Computed values

SCAN run on NbPb2TaY2 (P-4m2, No. 115) finished: volume = 24.2 Å³/atom
r²SCAN run on orthorhombic palladium monosilicide, pressurized to 3 GPa finished: volume = 14.5 Å³/atom [measured: PdSi (Pnma) at ambient pressure: volume = 14.51 Å³/atom (diffraction)]
MACE-MPA-0 (machine-learned potential) run on CoMn5Pd3Pt (P4mm, No. 99) finished: volume = 14.6 Å³/atom
PET-MAD-S 1.6+D3(BJ) (machine-learned potential) run on barium metaniobate (BaNb2O6) (Pmma, No. 51), (010) biaxial strain, ε = -1.6% finished: volume = 13.5 Å³/atom [measured: unstrained BaNb2O6 (P21/c): volume = 13.86 Å³/atom (diffraction)]